Simulation summary

## nickel monoaluminide (space group No. 59)
HSE06 hybrid DFT results
remark: doubtful: it includes the strain energy of another functional's geometry
E − E(CsCl-type): 68.32 meV atom⁻¹

## HInSe2 (space group R3m)
PBEsol+D3(BJ) results
remark: doubtful; without LO-TO splitting
highest Γ-point phonon frequency: 613 1/cm

## LuCdPO (space group No. 166)
PBEsol+D3(BJ) results
remark: doubtful: it includes the strain energy of another functional's geometry
enthalpy of formation: -1.70 eV per atom

## ScAgSeTe (space group No. 166), at 0.5 GPa
WC results
calculated Eg^dir: 1.172 eV

## Mg₃Cd₃Se₂Te₄ (space group No. 156)
MACE-MPA-0 (machine-learned potential) results
elastic modulus C44: 10.59 GPa
Hill-averaged Poisson ratio: 0.345
longitudinal sound velocity vl (polycrystalline): 3.400 km s⁻¹
polycrystalline shear wave velocity: 1.653 km s⁻¹
Debye temperature from elastic constants: 171.9 K

## IrAgCu6 (space group P4/mmm)
r2SCAN meta-GGA results
lattice constant a: 3.697 Å
c: 7.367 Å
mass per unit volume: 11.24 g/cc
nearest-neighbor distance averaged over all atoms: 2.587 Å

## In₂Al₅As₄Sb₃ (space group No. 160)
r2SCAN meta-GGA results
V/N: 27.1 Å³ per atom

## Ba₂LuAsO₆ (space group No. 225)
vdW-DF2 results
conduction-band effective mass: 0.35 m_e

## NiPt₅Cu₄Ga₂ (space group No. 12), at 8 GPa
r2SCAN meta-GGA results
wavenumber of the lowest-lying optical phonon at the Brillouin zone centre (negative if imaginary): 32.37 1/cm

## MgScTi (space group No. 129)
r2SCAN meta-GGA results
ρ0λ along c: 34.40 10⁻¹⁶ Ω m²

## Ir₃P₃I₅Cl (space group No. 157)
HSE06+D3(BJ) results
enthalpy of formation: -0.56 eV per atom

## TaNi₂Pb (space group No. 225)
DFT-LDA results
remark: without LO-TO splitting
highest Γ-point phonon frequency: 161 1/cm

## TaAlSn (space group Imma)
DFT (PBEsol) results
density of states N(E) averaged over approximately EF ± 0.4 eV: 0.444 states/eV per atom
Hill-averaged shear modulus GH: 48.88 GPa
VRH Young's modulus: 126.4 GPa
highest Γ-point phonon frequency of the simulation cell: 320.0 1/cm
Hill-averaged Poisson ratio: 0.293
longitudinal sound velocity vl (polycrystalline): 4.534 km s⁻¹

## ReCoGe (space group No. 194)
PBEsol+DMFT results
calculated energy band gap: 0.00 eV

## Mg2Nb2O7 (space group C2/m)
DFT (PBEsol) results
wavenumber of the lowest-lying optical phonon at the Brillouin zone centre (negative if imaginary): 35.45 1/cm
one-third of the trace of the high-frequency dielectric tensor: 3.766
n_avg (long-wavelength limit, mean over directions): 1.941

## PtNiSi (space group F-43m)
PBEsol+DMFT results
largest screened d-shell local moment in the paramagnetic phase: 0.073 μ_B
largest instantaneous d-shell magnetic moment: 0.970 μ_B
effective mass enhancement: 1.190

## Ga₂AlAs₃ (space group No. 119), at 1.5 GPa
r2SCAN meta-GGA results
(V − V0)/V0: -1.915 %

## Sc2O2Te (space group P-3m1)
HSE06 hybrid DFT results
remark: doubtful
calculated energy band gap: 0.47 eV

## Sr3PbTe4 (space group P4/mmm)
SevenNet-0 (machine-learned potential) results
Hill-averaged shear modulus GH: 15.54 GPa
VRH Young's modulus: 39.92 GPa
elastic modulus C11: 52.30 GPa
elastic modulus C12: 30.26 GPa
elastic modulus C13: 11.96 GPa
elastic modulus C33: 64.67 GPa

## FeCo₂PdN (space group No. 123), +1.12% shear strain between [110] and [001]
MACE-MPA-0 (machine-learned potential) results
strain energy: 0.416 meV atom⁻¹
stress in shear: 1.075 GPa

## manganese fluorotitanate (space group No. 225), +2% uniaxial strain along [111], other dimensions held
LAK results
magnetization M: 0.62 μ_B/atom

## NaLi3Te2 (space group P-4m2)
HSE06 hybrid DFT results
calculated Eg^dir: 3.340 eV
directionally averaged hole effective mass (harmonic mean): 0.538 m_e

## LiTlTiF₆ (space group No. 149)
DFT (PBEsol) results
incompressibility: 29 GPa

## Sr3In (space group P4/mmm)
PET-OMAD-S (machine-learned potential) results
enthalpy of formation: -0.22 eV per atom

## GaAl2AsP2 (space group Cm)
r2SCAN meta-GGA results
enthalpy of formation: -0.63 eV per atom

## La₃EuPo₄ (space group No. 221)
r2SCAN meta-GGA results
incompressibility: 47 GPa

## YZnAs (space group P-6m2)
DFT-LDA results
V/N: 18.7 Å³ per atom

## NbRhSn half-Heusler
OFR2 results
V/N: 19.2 Å³ per atom
expt.: volume 19.21 Å³/atom (diffraction)

## Hg₄Zn₄Se₃S₅ (space group No. 1)
DFT-LDA results
conduction-band effective mass: 0.04 m_e

## Sc₆AlN₇ (space group No. 71), -1.6% biaxial strain in the (001) plane
r2SCAN meta-GGA results
V/N: 10.7 Å³ per atom

## La₃AsO₆ (space group No. 148)
r2SCAN meta-GGA results
conduction-band effective mass: 1.73 m_e

## Y₂HfN₃ (space group No. 12)
DFT (PBEsol) results
density of states N(E) averaged over approximately EF ± 0.4 eV: 0.179 states/eV per atom